Computed values

Compound  Symmetry  Method  Volume [Å³ per atom]  measured
MgHf$_3$Os$_2$Cu  I4mm, No. 107  r²SCAN  18  -
BaAgTeF  P4/nmm  r2SCAN+rVV10  24  -
LaCrO3  Im-3  r2SCAN+U  12  LaCrO3 (Pnma): volume 11.77 Å³/atom (diffraction)
Y$_4$Ir$_2$CuBr$_2$  I4/mmm, No. 139  PBE  24  -
yttrium monobromide (YBr)  P2$_1$/m, No. 11  r2SCAN+rVV10  29  -
MnMoCl$_6$  R$\bar{3}$, No. 148  r2SCAN+U+rVV10  23  -
CsLiF$_2$  Pnma, No. 62  r²SCAN  18  CsLiF2 (C2/c): volume 17.88 Å³/atom (diffraction)
Rh2O3  Fddd  r²SCAN  12  -